First-principles data

According to DFT-PBEsol, ordered Hf0.25Zr0.25Ti0.5Si in Pm (+1.5% [010] uniaxial strain) has an a-axis length of 5.110 angstrom, a b of 3.752 angstrom, a cell length c of 6.659 angstrom, a crystal density of 6.214 g cm⁻³, a mean distance to the closest neighbouring atom of 2.533 angstrom and a minimum first-shell distance around Si of 2.433 angstrom.
At the DFT-PBEsol level, Zn5Se2Te3 in R3m (-3.6% biaxial strain in the (0001) plane) shows an a-axis length of 4.027 angstrom, a cell length c of 52.25 angstrom, a crystal density of 5.890 g cm⁻³, a mean distance to the closest neighbouring atom of 2.495 angstrom, a minimum first-shell distance around Te of 2.551 angstrom and a maximum first-shell Te–neighbour separation r_max of 2.618 angstrom.
According to DFT-PBEsol, ordered SrHf0.5Zr0.5O3 in I4/m has an a-axis length of 5.726 angstrom, a cell length c of 8.291 angstrom, a crystal density of 6.609 g cm⁻³ and a mean distance to the closest neighbouring atom of 2.173 angstrom.
According to DFT-PBE, brownmillerite Sr2In2O5 (-3% [001] uniaxial strain) has an a-axis length of 16.14 angstrom, a b of 6.174 angstrom, a cell length c of 5.732 angstrom, a crystal density of 5.640 g cm⁻³, a mean distance to the closest neighbouring atom of 2.178 angstrom and a minimum first-shell distance around O of 2.046 angstrom. In experiments on Sr2In2O5 (Ima2), a = 15.84, b = 6.049, c = 5.81 Å (diffraction, on the paper's own axes).
At the DFT-PBE level, tantalum oxide (Ta2O5) in Cmmm (+1% [010] uniaxial strain) shows an a-axis length of 3.850 angstrom, a b of 13.28 angstrom, a cell length c of 3.891 angstrom, a crystal density of 7.378 g cm⁻³, a mean distance to the closest neighbouring atom of 1.951 angstrom and a minimum first-shell distance around O of 1.922 angstrom. When unstrained Ta2O5 (tetragonal (high)) is measured, the density is 8.5 g/cm³.
At the PBE+D3(BJ) level, ordered W0.5Mo0.5SeTe in P-6m2 (-1.2% (0001) biaxial strain) shows an a-axis length of 3.335 angstrom, a cell length c of 13.32 angstrom, a crystal density of 8.970 g cm⁻³, a mean distance to the closest neighbouring atom of 2.616 angstrom, a minimum first-shell distance around Se of 2.545 angstrom and a maximum first-shell Se–neighbour separation r_max of 2.545 angstrom.
According to DFT-PBEsol, SnGeSi2O8 in Pmmm has an a-axis length of 2.874 angstrom, a b of 6.200 angstrom, a cell length c of 6.299 angstrom, a crystal density of 5.555 g cm⁻³, a mean distance to the closest neighbouring atom of 1.831 angstrom and a minimum first-shell distance around Ge of 1.906 angstrom.
At the DFT-PBEsol level, ordered Ga0.5Al0.5As0.5Sb0.5 in P3m1 (pressurized to 1.5 GPa) shows an a-axis length of 4.125 angstrom, a cell length c of 6.810 angstrom, a crystal density of 4.854 g cm⁻³, a mean distance to the closest neighbouring atom of 2.490 angstrom, a minimum first-shell distance around As of 2.447 angstrom and a maximum first-shell As–neighbour separation r_max of 2.491 angstrom.